Task: estimate the r2SCAN+D3 result for yttrium nickel borocarbide (YNi<sub>2</sub>B<sub>2</sub>C) in I4/mmm, #139.
Answer: formation energy -0.57 eV/atom

Q: What does r2SCAN give for chalcopyrite AgGaSe2 in I-42d?
A: The formation energy is -0.54 eV/atom.
Measurements on AgGaSe2 (I-42d) find a formation enthalpy of -239.4 kJ/mol (298 K, EMF).

Q: What does r2SCANh give for barium manganese arsenide (BaMn<sub>2</sub>As<sub>2</sub>) in I4/mmm, #139?
A: The formation energy is -1.05 eV/atom.

Q: What does r2SCAN+rVV10, corrected for spin-orbit coupling give for Pb<sub>2</sub>Pd in I4/mcm, #140?
A: The formation energy is -0.20 eV/atom.

Task: estimate the r2SCAN+rVV10 result for α-phosphorus sesquisulfide.
Answer: formation energy -0.15 eV/atom
Experiment gives P4S3 (Pnma) a formation enthalpy of -37 kcal/mol, or -0.229 eV/atom (298 K).

Q: What does vdW-DF2 give for lacunar spinel V<sub>4</sub>GaSe<sub>8</sub> in F-43m, #216?
A: The formation energy is -0.70 eV/atom.

Q: What does revPBE+D3 give for Nd4InSbS9 in P43212?
A: The formation energy is -1.65 eV/atom.

Task: estimate the PBE result for Heusler Mn2VGa in Fm-3m.
Answer: formation energy -0.21 eV/atom

Task: estimate the revTPSS result for B19 PtTi in Pmma, #51.
Answer: formation energy -0.91 eV/atom

Q: What does rev-vdW-DF2 give for beta-NaFeO2-type lithium thioindate?
A: The formation energy is -0.99 eV/atom.

Task: estimate the SCAN result for AgCd2GaS4 in Pmn21.
Answer: formation energy -0.69 eV/atom

Task: estimate the revPBE result for IrGe in Pnma, #62.
Answer: formation energy -0.29 eV/atom
As measured, it has a formation enthalpy of -66.21 kJ/mol (direct synthesis calorimetry).

Q: What does optB88-vdW give for spinel cobalt chromite?
A: The formation energy is -1.91 eV/atom.
Experiment gives it a formation enthalpy of -342.1 kcal/mol (298 K).

Task: estimate the SCAN result for hexagonal Mn<sub>5</sub>Si<sub>3</sub> in P6<sub>3</sub>/mcm, #193.
Answer: formation energy -0.34 eV/atom
Experiment gives Mn5Si3 (P63/mcm) a formation enthalpy of -48 kcal/mol (D88, 298 K).

Q: What does PBE0 give for fluorite-type In<sub>2</sub>Au?
A: The formation energy is -0.27 eV/atom.
Experimentally, In2Au (Fm-3m) has a formation enthalpy of -18 kcal/mol (298.15 K).

Q: What does vdW-DF-cx give for KSbSe<sub>2</sub> in P-1, #2?
A: The formation energy is -0.69 eV/atom.

Task: estimate the revPBE result for Er2CdS4 in Fd-3m.
Answer: formation energy -1.65 eV/atom

Q: What does vdW-DF3-opt2 give for grossular (Al<sub>2</sub>Ca<sub>3</sub>Si<sub>3</sub>O<sub>12</sub>)?
A: The formation energy is -3.26 eV/atom.
In experiments on it, the formation enthalpy is -6624.9 kJ/mol (grossularite, 298.15 K).

Q: What does vdW-DF-cx give for CdBi<sub>2</sub>S<sub>4</sub> in C2/m, #12?
A: The formation energy is -0.48 eV/atom.

Q: What does HSE06+D3 give for Ba2V2Te2O11 in P21/m?
A: The formation energy is -2.23 eV/atom.

Q: What does r2SCAN give for titanium oxybromide (TiOBr) in Pmmn, #59?
A: The formation energy is -2.40 eV/atom.

Q: What does PET-MAD (a learned potential that was trained on r2SCAN), at its own relaxed structure and not DFT's give for monoclinic germanium phosphide in C2/m, #12?
A: The formation energy is -0.02 eV/atom.
When GeP (C2/m) is measured, the formation enthalpy is -21 kJ/mol (298.15 K).

Task: estimate the MACE-MPA-0 (a learned potential that was trained on PBE), at its own relaxed structure and not DFT's result for Cu2Sb in P4/nmm.
Answer: formation energy 0.02 eV/atom
When it is measured, the formation enthalpy is -0.0404 eV/atom (298 K).

Q: What does PET-OMat (a learned potential that was trained on PBE), at its own relaxed structure and not DFT's give for B2 TiOs in Pm-3m?
A: The formation energy is -0.72 eV/atom.